Sn4Se3STe4, sheet / GGA-PBE / E_form -0.20 eV per atom
W3GeSi5(010) slab (space group Fmm2, orthorhombic), 20.7 Å film / PET-OMat-S (machine-learned potential) / surface energy per unit area 2.04 J m-2
NaTl (space group Fd-3m), (001) surface, 7.5 Å film / GGA-PBEsol / mean nearest-neighbor separation 3.252 Å / slab thickness d between the centres of the outermost atoms 6.379 Å / smallest interatomic separation 3.183 Å
MnTe(11-20) slab (space group P63/mmc, hexagonal), 8.3 Å film / HSEsol (remark: not the ground state) / calculated bandgap 0.00 eV [experiment: MnTe (P63/mmc): band gap 1.3 eV (roughly, an indirect gap, at liquid-helium temperature, on a bulk sample)]